Calculated properties

According to HSE06, beta-K2SO4-type K2SeO4 has a calculated smallest valence-to-conduction band separation at the same k-point of 6.07 eV and a calculated fundamental gap including spin–orbit effects of 6.07 eV.
At the r²SCAN level, the (331) surface of Tl2Mn2O7 in Fd-3m shows a γ_surf of 1.25 J m⁻².
According to r²SCAN+rVV10, B2 ScAl(110) in No. 221 has a γ_surf of 1.47 J m⁻².
In the lab, BiCuOSe (P4/nmm) shows a bulk modulus of 83 GPa (powder, synchrotron XRD in diamond anvil cell). At the r²SCAN level, tetragonal BiCuOSe in No. 129 shows a bulk elastic modulus of 86 GPa.
At the HSE06 level, monoclinic KAg2PrI6 in No. 5 (remark: 4f levels left out) shows a calculated smallest valence-to-conduction band separation at the same k-point of 3.31 eV and a calculated fundamental gap including spin–orbit effects of 3.07 eV.
At the r²SCAN level, triclinic Bi6FeNb3O18(10-3) in No. 1 (remark: perhaps lowered by a distortion) shows a γ_surf of 0.85 J m⁻².
According to r²SCAN+rVV10, monoclinic Na3HfNbSi3O12 in No. 9 has a ΔEf of -2.96 eV/atom.
According to HSE06, monoclinic Ag2Te3S in No. 9 has a calculated band gap of 1.64 eV.
According to TDDFT on the F centre (PBE0, in an embedded cluster), tetragonal CsRbSe in No. 129 has a mean F-band absorption energy E_abs from time-dependent DFT of 2.00 eV, a TDDFT transition energy of the lowest F-center sub-band of 1.856 eV and an energy splitting ΔE of the F center's optical absorption band in TDDFT of 0.22 eV.
At the r²SCANh level, triclinic Al31C16SbSe8S8 in No. 1 shows a calculated band gap of 1.17 eV.
According to the study of adsorption in BEEF-vdW (on RPBE's structures), trigonal CoCuSb2(10-10) in No. 164 has a BEEF-vdW ensemble spread of the H* binding energy of 0.10 eV, a BEEF-vdW ensemble spread of the O* binding energy of 0.23 eV and a BEEF-vdW error estimate for the adsorption energy of hydrogen relative to that of oxygen of 0.19 eV.
According to r²SCAN, the (010) surface of Mg2Pt5Ge in Pbam has a vacuum work function of 4.86 eV.